Computed values

[DD-r2SCANH with spin-orbit coupling] Na2MoO4 (Cmcm): calculated energy gap = 8.1 eV; vs experiment: Na2MoO4 (Fd-3m): optical gap = 4.57 eV (absorption edge from [F(R)hv]^2 plot, UV-Vis diffuse reflectance)
[DFT-HSE06] NaB5C (P4mm): calculated energy gap = 1.9 eV
[DFT-HSE06] YTiO3I (C2/m): calculated energy gap = 3.0 eV
[DFT-r2SCAN] Ca2ZnGe2OS6 (P-421m): calculated energy gap = 3.0 eV
[DD-RSH-CAM with spin-orbit coupling] rhombohedral KIO3: calculated energy gap = 4.9 eV; vs experiment: KIO3 (P1): optical gap = 4.02 eV (single crystal, 298 K, optical absorption edge)
[DFT-HSE06] α-NaVO3: calculated energy gap = 4.9 eV; vs experiment: band gap = 3.1 eV (powder, 295 K, diffuse reflectance)
[r2SCAN+rVV10] NaNiSi (P4/nmm): calculated energy gap = 0.0 eV
[r2SCAN+rVV10] Li2PbF6 (P42/mnm): calculated energy gap = 3.9 eV
[DD-RSH-CAM with spin-orbit coupling] Cs3BrCl2 (P4/mmm): calculated energy gap = 7.7 eV
[DFT-r2SCAN] Ni3Zn2Ge2 (R-3m): calculated energy gap = 0.0 eV
[DFT-r2SCAN] Ta3WC4 (Pm-3m): calculated energy gap = 0.0 eV
[DFT-HSE06] Rb2CaHf11N16 (C2/m): calculated energy gap = 2.6 eV
[HSE06+D3] Mg2B3N3Te2 (P321): calculated energy gap = 3.4 eV
[HSE06+D3] berndtite (SnS2) (P-3m1): calculated energy gap = 2.2 eV; vs experiment: band gap = 2.22 eV (single crystal, n-type, grown by chlorine vapor transport)
[DFT-HSE06] Ag2PbO2 (C2/c): calculated energy gap = 2.2 eV
[DFT-r2SCAN] BaPd2Ga2 (P4/nmm): calculated energy gap = 0.0 eV